{"formula": "AlPtTi", "sg": "P63/mmc", "case": "ε_[11-20] = -1.2%, uniaxial", "xc": "EAM (force field)", "V/N [Å³/atom]": 16.5}
{"formula": "Ca2PoTe", "sg": "P4/mmm", "xc": "revTPSS", "V/N [Å³/atom]": 33.6}
{"formula": "GaCu8", "sg": "I4/mmm", "xc": "SG4", "V/N [Å³/atom]": 11.7}
{"formula": "ZnAu4Mg3", "sg": "P4/mmm", "xc": "GGA-PBEsol", "V/N [Å³/atom]": 16.8}
{"formula": "Cs2FrI2Br", "sg": "Cm", "xc": "r²SCAN", "V/N [Å³/atom]": 56.6}
{"formula": "PbAgCs2F6", "sg": "Fm-3m", "xc": "GGA-PBEsol", "V/N [Å³/atom]": 19.3}
{"formula": "NiRuHfSi2", "sg": "I-4m2", "xc": "r²SCAN+rVV10", "V/N [Å³/atom]": 14.2}
{"formula": "BaRh2GeAs", "sg": "I4mm", "case": "-1.5% biaxial strain in the (001) plane", "xc": "HSE", "V/N [Å³/atom]": 21.1}
{"formula": "Be2SSe", "sg": "P-4m2", "case": "under 3 GPa pressure", "xc": "HSE", "V/N [Å³/atom]": 15.1}
{"formula": "rock-salt SnTe", "case": "ε_[110] = +2%, uniaxial", "xc": "BEEF-vdW", "V/N [Å³/atom]": 34.4, "expt.": "unstrained SnTe (Fm-3m): volume = 31.55 Å³/atom (diffraction)"}
{"formula": "Ga2In2BN5", "sg": "I-4m2", "xc": "r²SCAN", "V/N [Å³/atom]": 11.6}
{"formula": "SnS2", "sg": "Fd-3m", "xc": "PET-OMat-S (machine-learned potential)", "V/N [Å³/atom]": 24.2}
{"formula": "Pb4CGe3", "sg": "P-4m2", "case": "-1.5% (001) biaxial strain", "xc": "vdW-DF3-opt2", "V/N [Å³/atom]": 28.1}
{"formula": "Fe3S4", "sg": "Fd-3m", "case": "under 5 GPa pressure", "xc": "GGA-PBEsol", "remark": "doubtful", "V/N [Å³/atom]": 13.6, "expt.": "Fe3S4 (R-3m) at ambient pressure: volume = 17.13 Å³/atom (diffraction)"}
{"formula": "Ba3STe2", "sg": "P-3m1", "xc": "GGA-PBEsol", "V/N [Å³/atom]": 38.3}
{"formula": "NiPt3Ti4Ge4", "sg": "R3m", "xc": "r²SCAN", "V/N [Å³/atom]": 16.9}
{"formula": "Cu4AgRh", "sg": "F-43m", "xc": "optB86b-vdW", "V/N [Å³/atom]": 13.0}
{"formula": "PtAs2", "sg": "Pa-3", "xc": "GGA-PBEsol", "V/N [Å³/atom]": 17.8, "expt.": "volume = 17.70 Å³/atom (diffraction)"}
{"formula": "ZnAg2SiS2Te2", "sg": "C2", "xc": "r²SCAN", "V/N [Å³/atom]": 24.8}
{"formula": "V2TiCN2", "sg": "P-3m1", "xc": "HSEsol", "V/N [Å³/atom]": 8.7}
{"formula": "RbIF", "sg": "I4/mmm", "xc": "HSE", "V/N [Å³/atom]": 31.3}
{"formula": "Au2LiSbS4", "sg": "I-4", "xc": "optB86b-vdW", "V/N [Å³/atom]": 22.9}
{"formula": "ZrHf2GeO8", "sg": "I-4", "xc": "HSE", "V/N [Å³/atom]": 10.8}
{"formula": "SnSr2O4", "sg": "Cmce", "case": "under 5 GPa pressure", "xc": "r²SCAN+D3(BJ)", "V/N [Å³/atom]": 14.2}
{"formula": "NbRbO3", "sg": "R3m", "xc": "vdW-DF2", "V/N [Å³/atom]": 14.8, "expt.": "NbRbO3 (P-1): volume = 17.27 Å³/atom (diffraction)"}
{"formula": "SnIn5Mg2Ni4", "sg": "P-42m", "xc": "vdW-DF-cx", "V/N [Å³/atom]": 19.2}
{"formula": "AlZn2Ba2", "sg": "C2/m", "xc": "HSE", "V/N [Å³/atom]": 30.9}
{"formula": "Ag4V", "sg": "C2/m", "xc": "HISS", "V/N [Å³/atom]": 17.9}
{"formula": "In", "sg": "Cmcm", "xc": "BEEF-vdW", "V/N [Å³/atom]": 29.1, "expt.": "In (I4/mmm): volume = 26.02 Å³/atom (diffraction)"}
{"formula": "AgY3", "sg": "P4/mmm", "xc": "LDA", "V/N [Å³/atom]": 25.9}
{"formula": "Ga2O3", "sg": "C2/m", "xc": "GGA-PBEsol", "V/N [Å³/atom]": 11.0}
{"formula": "Pd3TeSe", "sg": "R3", "xc": "HSE", "V/N [Å³/atom]": 20.0}